With r2SCAN meta-GGA, we obtain for LaNiSi₂ in No. 63 a bulk elastic modulus of 115 GPa.
With r2SCAN+rVV10, we obtain for rock-salt SnS in Fm-3m a bulk elastic modulus of 61 GPa. When SnS (Pnma) is measured, the bulk modulus is 36.6 GPa (synchrotron powder XRD under pressure).
Calculations on TiWCo₆ in No. 225 with r2SCAN meta-GGA yield a bulk elastic modulus of 253 GPa.
Calculations on ErPdGa2 in Cmcm with r2SCAN meta-GGA yield a bulk elastic modulus of 112 GPa.
With r2SCAN meta-GGA, we obtain for Dy₃ThV₄O₁₂ in No. 11 a bulk elastic modulus of 195 GPa.
With r2SCAN meta-GGA, we obtain for La4Si3O12 in I-43d a bulk elastic modulus of 65 GPa.
With r2SCAN meta-GGA, we obtain for Y2CoRuGa2 in Pmc21 a bulk elastic modulus of 97 GPa.
Calculations on NiRh₂ in No. 194 with r2SCAN meta-GGA yield a bulk elastic modulus of 235 GPa.
Calculations on CoNi₃ in No. 166 with r2SCAN meta-GGA yield a bulk elastic modulus of 219 GPa.
With r2SCAN meta-GGA, we obtain for ZrW₃N₆ in No. 193 a bulk elastic modulus of 238 GPa.
With r2SCAN+rVV10, we obtain for cubic Sc₂O₃ a bulk elastic modulus of 186 GPa. In experiments on it, the bulk modulus is 189 GPa (powder, equation of state).
With r2SCAN meta-GGA, we obtain for SmZr₂N₃ in No. 164 a bulk elastic modulus of 225 GPa.
Calculations on W₇Mn₅Zn₂Si₂₂ in No. 123 with r2SCAN meta-GGA yield a bulk elastic modulus of 202 GPa.
With r2SCAN meta-GGA, we obtain for Nb₂CoAl₃ in No. 212 a bulk elastic modulus of 175 GPa.
With r2SCAN meta-GGA, we obtain for Re₉Al₈Si₁₀ in No. 25 a bulk elastic modulus of 227 GPa.
Calculations on Sr₅LaV₂O₇N₃ in No. 2 with r2SCAN meta-GGA yield a bulk elastic modulus of 70 GPa.
With r2SCAN+rVV10, we obtain for Cs₂ThO₃ in No. 63 a bulk elastic modulus of 38 GPa.
With r2SCAN meta-GGA, we obtain for CrB-type YGe a bulk elastic modulus of 85 GPa.
With r2SCAN meta-GGA, we obtain for Na2Pt8P in Amm2 a bulk elastic modulus of 159 GPa.
With r2SCAN+U, we obtain for pyrochlore Lu2V2O7 in Fd-3m a bulk elastic modulus of 219 GPa.
With r2SCAN+rVV10, we obtain for Y₂Se₃ in No. 12 a bulk elastic modulus of 35 GPa.
With r2SCAN+rVV10, we obtain for Ca₃HgTe₃Se in No. 221 a bulk elastic modulus of 47 GPa.
Calculations on Li₂PoO₄ in No. 91 with r2SCAN meta-GGA yield a bulk elastic modulus of 64 GPa.
Calculations on ScGe₂ in No. 63 with r2SCAN meta-GGA yield a bulk elastic modulus of 86 GPa.
Calculations on GaAs in P42/mnm with r2SCAN meta-GGA yield a bulk elastic modulus of 64 GPa. Measurements on GaAs (cubic, F-43m) find a bulk modulus of 75 GPa.
Calculations on LiZn₃InS₅ in No. 1 with r2SCAN meta-GGA yield a bulk elastic modulus of 60 GPa.
Calculations on AlSiTe₃ in No. 162 with r2SCAN+D4 yield a bulk elastic modulus of 28 GPa.
Calculations on Mg₃Be₆Ga₈Al₂N₁₆ in No. 164 with r2SCAN meta-GGA yield a bulk elastic modulus of 177 GPa.
With r2SCAN meta-GGA, we obtain for TiPt₃ in No. 194 a bulk elastic modulus of 257 GPa.
Calculations on Li₃CuCd₆ in No. 11 with r2SCAN+rVV10 yield a bulk elastic modulus of 53 GPa.
With r2SCAN meta-GGA, we obtain for Sr3LaAl8 in Cmcm a bulk elastic modulus of 51 GPa.
With r2SCAN meta-GGA, we obtain for BaNiC2 in P4/nmm a bulk elastic modulus of 63 GPa.